Computed values

Formula & Symmetry & experimental value & Functional & Remark & Result \\
\hline
α-stannous oxide & - & band gap = 0.7 eV (indirect, approximate) & PBEsol & - & calculated band gap 0.00 eV \\
beta-disodium disulfide & P6$_{3}$/mmc, hexagonal & a = 4.494, c = 10.228 Å (β, Li2O2 type, X-ray diffraction) & optB86b-vdW & - & lattice constant a 4.460 Å; lattice constant c 10.161 Å \\
hardystonite (Ca$_{2}$ZnSi$_{2}$O$_{7}$) & - & - & PBE0 & - & electronic permittivity 2.75 \\
zinc-blende cadmium telluride & - & band gap = 1.44 eV (298 K) & r²SCAN+D4 & - & calculated least direct gap 1.20 eV \\
cubic pyrochlore Cd$_{2}$Re$_{2}$O$_{7}$ & - & a = 10.226 Å (cubic pyrochlore, 300 K, powder X-ray diffraction) & r²SCAN0 & - & lattice constant a 10.157 Å \\
1T-NiTe2 & P-3m1 & - & r²SCAN+D4 & - & longitudinal speed of sound 3.37 km/s; transverse speed of sound 1.83 km/s; Debye temperature 201 K \\
catangasite (Ca$_{3}$Ga$_{3}$TaSi$_{2}$O$_{14}$) & - & - & optB88-vdW & - & bulk modulus 108 GPa \\
B10 Ba2 O17 & P$\bar{1}$, triclinic & - & HSE06 & it relaxed far from the starting structure & calculated band gap 7.54 eV \\
B33 ZrNi & Cmcm, orthorhombic & Debye temperature = 270 K (CrB type) & optB88-vdW & - & longitudinal speed of sound 5.11 km/s; transverse speed of sound 2.27 km/s; Debye temperature 294 K \\
Y-124 (Y124) & - & bulk modulus = 112 GPa (powder, X-ray diffraction) & LAK & - & bulk modulus 111 GPa \\
fluorite-type AuGa$_{2}$ & - & volume = 18.57 Å³/atom (diffraction) & PBE+D3 & - & volume 19.1 Å³ per atom \\
alpha-yttrium & - & bulk modulus = 40 GPa (hcp, equation of state fit) & rev-vdW-DF2 & - & bulk modulus 42 GPa \\